DFT results

With DFT-r2SCAN, we obtain for tetragonal KNa₄CuO₂Se in P4/mmm, No. 123 a mean Bader basin volume (K) of 18.3 Å³, a mean Bader basin volume (Na) of 10.6 Å³, a mean Bader basin volume (Cu) of 33.3 Å³, a mean Bader basin volume (O) of 19.8 Å³ and a mean Bader basin volume (Se) of 48.2 Å³. Calculations on tetragonal TaFe₂Ru in P4mm, No. 99 with DFT-r2SCAN yield a states at the Fermi level of 0.24 per eV per atom. With DFT-r2SCAN, we obtain for tetragonal YFeRuB₂ in I4̄m2, No. 119 an interband ε2 (3 eV) of 15 and an interband ε2 (5 eV) of 8.2. With DFT-r2SCAN, we obtain for tetragonal MnNiPdAl in I4̄m2, No. 119 an absorption of a small sphere in water (400 to 700 nm) of 22 μm²/μm³ and an absorption of a small sphere in water (700 to 1350 nm) of 6.9 μm²/μm³. With r²SCAN+rVV10, we obtain for C10H4Cl2N4S4 in P21/c an electrons per atom (filled shells, S 3p) of 3.7, a band centre from the valence band top (filled shells, S 3p) of -4.30 eV, an electrons per atom (filled shells, Cl 3p) of 5.0 and a band centre from the valence band top (filled shells, Cl 3p) of -4.32 eV. Calculations on monoclinic MnIn₂F₈ in C2/m, No. 12 with r²SCAN+U yield a bulk over shear modulus of 2.60, a longitudinal sound speed of 5.06 km/s, a transverse sound speed of 2.55 km/s, a mean sound speed of 2.86 km/s, a Debye temperature of 358 K and a minimum lattice thermal conductivity of 1.0 W/(m K). Calculations on cubic PtCuAl₂ in Fm3̄m, No. 225 with DFT-r2SCAN yield a mean Bader basin volume (Pt) of 28.8 Å³, a mean Bader basin volume (Cu) of 14.3 Å³ and a mean Bader basin volume (Al) of 5.8 Å³. With DFT-r2SCAN, we obtain for orthorhombic Sc₃Co₂Zn₉ in Immm, No. 71 a mean Bader charge (Sc) of 1.55 e, a mean Bader charge (Co) of -0.47 e and a mean Bader charge (Zn) of -0.41 e. With r²SCAN+rVV10, we obtain for TlSrTeBr in R3m a hole mass (in the ab plane) of 1.2 m_e and a hole mass (along c) of 0.43 m_e. Calculations on triclinic RbCON₄H in P1̄, No. 2 with DFT-r2SCAN yield a mean Bader basin volume (Rb) of 27.3 Å³, a mean Bader basin volume (C) of 4.8 Å³, a mean Bader basin volume (O) of 19.0 Å³, a mean Bader basin volume (N) of 14.2 Å³ and a mean Bader basin volume (H) of 2.2 Å³. With DFT-r2SCAN, we obtain for orthorhombic Y₄GaCBi in Cmcm, No. 63 a states at Fermi level with spin-orbit coupling of 0.12 per eV per atom. With DFT-HSE06, we obtain for orthorhombic Ag₂InSbS₄ in Pmn2₁, No. 31 a calculated least direct gap of 2.24 eV, a calculated band gap with spin-orbit coupling of 1.98 eV and a calculated least direct gap with spin-orbit coupling of 2.21 eV. With DFT-r2SCAN, we obtain for Zr3AuS in Cmcm a nearest neighbours (Zr–S) of 2.48 Å and a nearest neighbours (Zr–Au) of 2.84 Å. With r²SCAN+rVV10, we obtain for orthorhombic CsLiThSe₃ in Cmcm, No. 63 a mean Bader charge (Cs) of 0.80 e, a mean Bader charge (Li) of 0.87 e, a mean Bader charge (Th) of 2.24 e and a mean Bader charge (Se) of -1.30 e. With DFT-r2SCAN, we obtain for trigonal TiTa₃V₈ in P3m1, No. 156 a states at the Fermi level per eV per atom of its element (Ti 3d) of 1.50, a states at the Fermi level per eV per atom of its element (Ta 5d) of 0.69 and a states at the Fermi level per eV per atom of its element (V 3d) of 1.05. With DFT-r2SCAN, we obtain for Sc2AgGa2 in P4/mbm a states at the Fermi level per eV per atom of its element (Sc 3d) of 0.98, a states at the Fermi level per eV per atom of its element (Ag 4d) of 0.089, a states at the Fermi level per eV per atom of its element (Ga 4s) of 0.029 and a states at the Fermi level per eV per atom of its element (Ga 4p) of 0.31. With DFT-r2SCAN, we obtain for Hf2Rh5Au in Pbam a mean interband ε2 from 800 to 2500 nm of 38. With DFT-r2SCAN, we obtain for tetragonal BiPt₂O₄ in I4₁/a, No. 88 a mean Bader basin volume (Bi) of 16.2 Å³, a mean Bader basin volume (Pt) of 15.3 Å³ and a mean Bader basin volume (O) of 10.6 Å³. Calculations on La7Y3 in Immm with DFT-r2SCAN yield a magnetic moment of 0.0 μB per atom. With r²SCAN+rVV10, we obtain for monoclinic NaPb₂NpBr₈ in P2/m, No. 10 a nearest neighbours (Np–Br) of 2.89 Å, a nearest neighbours (Pb–Br) of 2.93 Å and a nearest neighbours (Na–Br) of 2.95 Å. Calculations on rhombohedral CaGeBr in R3̄m, No. 166 with r²SCAN+rVV10 yield a calculated band gap of 0.5 eV. With DFT-r2SCAN, we obtain for tetragonal ScNi₄Cu₈ in I4/mmm, No. 139 an interband ε2 (3 eV) of 12 and an interband ε2 (5 eV) of 6.0. Calculations on triclinic Zn₆VO₄(PO₄)₃ in P1, No. 1 with DFT-r2SCAN yield a shear modulus of 24.0 GPa, a Young's modulus of 58.4 GPa, a Poisson ratio of 0.22, a density of 3.91 g/cm³, a hydrostatic bulk modulus of 33.1 GPa and a universal anisotropy index of 0.52. With r²SCAN+rVV10, we obtain for TlI-type SnS a gap slope with pressure of -124 meV/GPa, a calculated gap slope with log volume of 4.45 eV, a calculated least direct gap slope with log volume of 3.13 eV and a hydrostatic bulk modulus of 36.0 GPa. As measured, SnS (Pnma) has a bulk modulus of 36.6 GPa (synchrotron powder XRD under pressure). With DFT-r2SCAN, we obtain for ZrO2 in Pca21 an elastic constant (C44) of 86.1 GPa, an elastic constant (C55) of 83.9 GPa and an elastic constant (C66) of 121 GPa. With r²SCAN shifted to the HSE06 gap, we obtain for LiGaSe2 in Pna21 an onset of direct absorption at 1 per μm of 3.28 eV, a calculated onset above band gap of 0.08 eV, an onset of direct absorption at 10 per μm of 3.80 eV, a direct absorption at 589 nm of 0.00 per μm and an efficiency of an ideal solar cell 0.5 μm thick by direct absorption of 2.4 %. Calculations on monoclinic Y₁₁Ni₄Ge₆ in C2/m, No. 12 with DFT-r2SCAN yield a volume of 23 Å³ per atom. Calculations on rhombohedral Sr₄CeTh₃P₈ in R3̄m, No. 166 with r²SCAN+rVV10 yield an electron effective mass of 20.00 electron masses. With r²SCAN+rVV10, we obtain for triclinic C₆H₁₄S₂Te in P1̄, No. 2 an energy above hull of 37 meV/atom, a cohesive energy of 3.97 eV/atom, a density of 1.90 g/cm³ and a formation energy with spin-orbit coupling of -0.159 eV/atom. With DFT-r2SCAN, we obtain for tetragonal VRh₆Sn in P4/mmm, No. 123 an interband ε2 (0.5 eV) of 80, an interband ε2 (0.75 eV) of 51, an interband ε2 (1 eV) of 61, an interband ε2 (1.25 eV) of 67, an interband ε2 (1.5 eV) of 63 and an interband ε2 (2 eV) of 51. Calculations on rhombohedral In₂AlCrO₆ in R3, No. 146 with r²SCAN+U yield a mean Bader basin volume (In) of 11.7 Å³, a mean Bader basin volume (Al) of 3.3 Å³, a mean Bader basin volume (Cr) of 7.7 Å³ and a mean Bader basin volume (O) of 11.9 Å³. Calculations on orthorhombic Am₃SbTe₂ in Immm, No. 71 with r²SCAN+rVV10 yield a sizes of spin moments (with spin-orbit coupling, Am) of 6.26 μB, a sizes of spin moments (with spin-orbit coupling, Sb) of 0.17 μB and a net spin moment (with spin-orbit coupling) of 19.58 μB per formula unit.